Simulation summary

As measured, Ba2CdB6O12 (R-3) has a band gap of 4.59 eV (powder, UV-vis-NIR diffuse reflectance). PBEsol predicts that Ba2CdB6O12 (R-3) has a theoretical energy band gap of 4.2 eV.

HSE06 predicts that ordered Ge0.4Si0.6 (Cm) (at 2 gigapascals) has a theoretical energy band gap of 1.1 eV.

PBE0@PBE predicts that Cd3SeTe2 (P3m1) has a theoretical energy band gap of 1.6 eV.

Experimentally, WSi2 (hexagonal, P6222) has a band gap of 0.4 eV (film, from temperature dependence of resistivity, resistivity versus temperature). r²SCAN gives hexagonal WSi2 (P6222) (remark: doubtful: the gap is so narrow that the bands may be crossed or inverted) a theoretical energy band gap of 0.1 eV.

Measurements on unstrained Cs2SnBr3I3 (cubic, Fm-3m) find a band gap of 1.43 eV. HSE06@PBE gives Cs2SnBr3I3 (Fmm2) (+3% shear strain between [001] and [010]) a theoretical energy band gap of 1.1 eV.

HSEsol gives cadmium aluminum gallium sulfide (CdAlGaS4) (I-4) a theoretical energy band gap of 3.5 eV.

BLYP gives Fe2CoPd5 intermetallic (P4/mmm) ((100) plane strained biaxially by +1.5%) a theoretical energy band gap of 0.0 eV.

HSE06@PBE gives sodium orthothioborate (C2/c) (strained +4.5% in shear between [001] and [010]) a theoretical energy band gap of 3.7 eV.

In experiments on Ga0.75Al0.25N (alloy), the optical gap is 4.2 eV (film, nanostructure, 10 K, approximate absorption edge, waveguide layer in GaN quantum dot heterostructure, photoluminescence excitation). GW (G₀W₀@PBE) gives ordered Ga0.75Al0.25N (Pm) (strained +4.5% in shear between [010] and [001]) a theoretical energy band gap of 3.6 eV.

Experiment gives unstrained ZrO2 (tetragonal, P42/nmc) a band gap of 5.8 eV. HSE06@PBE gives t-zirconium(IV) oxide ((001)-plane biaxial strain: +2.4%, cell clamped out of plane) a theoretical energy band gap of 5.7 eV.

HSE06 predicts that TiGeO4 (Pmmm) (-1% uniaxial strain parallel to [100]) has a theoretical energy band gap of 3.0 eV.

In experiments on In0.5Ga0.5P (alloy, F-43m), the band gap is 1.9 eV (295 K). HSE06 gives CuAu-ordered In0.5Ga0.5P (P-4m2) a theoretical energy band gap of 1.9 eV.